{"compound": "Be2Hg3SSe4", "space_group": "I-4m2", "method": "optPBE-vdW", "ΔHf [eV atom⁻¹]": -0.4}
{"compound": "trigonal Mo2IrO6", "space_group": "P-3m1", "method": "PBEsol", "remark": "not the ground state", "net spin moment [Bohr magnetons per atom]": 0.4}
{"compound": "rhombohedral Cs2Rb2KCuSb2", "space_group": "R-3m", "method": "HSE06", "lattice constant a [Å]": 6.321, "unit cell dimension c [Å]": 28.98, "mass per unit volume [g cm⁻³]": 3.889, "nearest-neighbor distance averaged over all atoms [Å]": 3.293}
{"compound": "hexagonal CdTe", "method": "rSCAN", "average electron effective mass [mₑ]": 0.09, "measured": "CdTe (zincblende, F-43m): electron mass = 0.1 m_e (300 K)"}
{"compound": "rhombohedral Sr2IrGe", "space_group": "R3m", "method": "MACE-MPA-0 (machine-learned potential)", "V/N [Å3/atom]": 33}
{"compound": "LiCd2InTe4", "space_group": "I-42m", "method": "r2SCAN", "calculated lowest direct bandgap [eV]": 1.596}
{"compound": "A15 V3Au", "space_group": "Pm-3n", "method": "r2SCAN", "V/N [Å3/atom]": 14, "measured": "V3Au (Pm-3m): volume = 15.57 Å³/atom (diffraction)"}
{"compound": "tetragonal Ta4Ir", "space_group": "I4/m", "method": "HSE06", "C33 [GPa]": 348.6, "C44 [GPa]": 78.82, "VRH Poisson's ratio": 0.343, "longitudinal acoustic velocity (polycrystalline average) [km/s]": 4.478, "shear sound speed (polycrystalline) [km/s]": 2.189, "Debye characteristic temperature from elastic data [K]": 284.4}
{"compound": "monoclinic V2RuIrRh8", "space_group": "C2/m", "method": "r2SCAN", "calculated energy band gap [eV]": 0.0}
{"compound": "B-Ta2O5", "space_group": "C2/c", "system": "biaxially strained by -1% in the (100) plane", "method": "r2SCAN", "V/N [Å3/atom]": 12, "measured": "unstrained Ta2O5 (Pmmm): volume = 12.73 Å³/atom (diffraction)"}
{"compound": "orthorhombic Fe3CoPtNi7", "space_group": "Pmmm", "system": "biaxially strained by +0.5% in the (001) plane", "method": "HSE12s", "net spin moment [Bohr magnetons per atom]": 1.5}
{"compound": "α-PbO2-type SnO2", "space_group": "Pbcn", "system": "biaxially strained by -3% in the (100) plane", "method": "DSH", "strong-absorption onset (α = 10 μm⁻¹) [eV]": 5.831, "reflectivity R(λ = 589 nm) [%]": 9.042, "refractive index at 589 nm": 1.860, "optical constant k at λ = 589 nm": 0.000, "refractive index at 193 nm": 2.119, "optical constant k at λ = 193 nm": 0.243, "measured": "unstrained SnO2 (tetragonal, P42/mnm): refractive index = 1.997 (293 K)"}
{"compound": "rhombohedral BaPdCuGa", "space_group": "R3m", "method": "r2SCAN", "lattice constant a [Å]": 4.375, "unit cell dimension c [Å]": 16.92, "mass per unit volume [g cm⁻³]": 6.699, "nearest-neighbor distance averaged over all atoms [Å]": 2.707}
{"compound": "MnFe2Pt2Ni5", "space_group": "P4mm", "method": "AM05", "density of states N(E) averaged over approximately EF ± 0.2 eV [states/eV per atom]": 1.309, "spin polarisation near the Fermi level [%]": -33.34, "maximum atom-resolved spin moment [Bohr magnetons]": 3.110}
{"compound": "hexagonal LaNiSb", "space_group": "P6_3/mmc", "method": "rMS-RPBEl", "ΔHf [eV atom⁻¹]": -0.9}
{"compound": "monoclinic Sc2GeO5", "space_group": "C2/c", "system": "+1% [010] uniaxial strain", "method": "r2SCAN+rVV10", "remark": "doubtful", "hole effective mass mh* harmonically averaged over directions [mₑ]": 2.727}
{"compound": "triclinic ICl3", "space_group": "P-1", "method": "rev-vdW-DF2", "V/N [Å3/atom]": 30, "measured": "volume = 30.47 Å³/atom (diffraction)"}
{"compound": "C2P2O6S2", "space_group": "C2/c", "system": "at 6 GPa", "method": "HISS+SOC", "calculated energy band gap [eV]": 3.2}
{"compound": "tetragonal YVS4", "space_group": "I4_1/a", "method": "r2SCANh", "calculated lowest direct bandgap [eV]": 1.294}
{"compound": "tetragonal ordered Ta1.5Nb0.5Mo", "space_group": "I4/mmm", "system": "I4/mmm ordering, 67% unlike pairs", "method": "r2SCAN", "density of states N(E) averaged over approximately EF ± 0.4 eV [states/eV per atom]": 0.971, "energy relative to the P4/mmm ordering [meV per atom]": 11.82}
{"compound": "rhombohedral CrCo3S6", "space_group": "R-3", "method": "MACE-MPA-0 (machine-learned potential)", "V/N [Å3/atom]": 15}
{"compound": "CsCl-type IrAl", "system": "-0.75% [001] uniaxial strain", "method": "r2SCAN", "remark": "doubtful: the average over energy may be far from the value at the Fermi level itself, and can even change the other way", "density of states N(E) averaged over approximately EF ± 0.2 eV [states/eV per atom]": 0.275}
{"compound": "PbHg3Te4", "space_group": "Pm", "method": "r2SCAN", "remark": "doubtful: a label or description may not fit the structure that was computed", "density of states N(E) averaged over approximately EF ± 0.4 eV [states/eV per atom]": 0.218, "energy relative to the Amm2 ordering [meV per atom]": -0.003}
{"compound": "tetragonal TaTiNi2", "space_group": "P4/mmm", "method": "RPA@r2SCAN", "ΔHf [eV atom⁻¹]": -0.2}